Crystal	Symmetry	System	experiment	Functional	Atomic volume [Å3/atom]
ScAgCr2O8	I-4m2	at 8 GPa	-	MACE-MPA-0 (machine-learned potential)	12.1
trigonal NbCo2NiSi5	#156	under uniaxial strain of +1.5% in the [1-100] direction	-	GGA-PBEsol	13.5
TaNb4W5	P4/mmm	-	-	r²SCAN	16.8
cubic Cs2RbAsF6	#225	-1.2% (110) biaxial strain	-	r²SCAN	20.7
tetragonal TaTiW2	#123	-	-	GGA-PBEsol	16.1
monoclinic Cs2Hg2Se3	#12	-	-	HSE06	36.5
SrAgAuSiTe3Se	P1	-	-	r²SCAN	30.4
tetragonal HfOSe	#129	-2.25% (110) biaxial strain	-	HSE06	14.0
Li2MgBr4	Cmmm	-	-	GGA-PBEsol	22.9
Cd2SnZnO4	P2/m	at 16 GPa	-	r²SCAN	12.0
monoclinic S (sulfur)	#15	-0.75% (100) biaxial strain	unstrained S (Fddd): volume 25.52 Å³/atom (diffraction)	rev-vdW-DF2	24.8
orthorhombic SrLaCd2Si2	#51	-	-	r²SCAN	25.8
ZrTa3C4	C2/m	+0.8% uniaxial strain along [100]	-	GGA-PBEsol	11.4
cubic RhPtNiGa	#216	-	-	LDA	12.8
rhombohedral BaAl2TiO6	#148	-	-	HSE06	13.4
hexagonal RbTlSc2Se4	#187	-	-	HSE06	26.9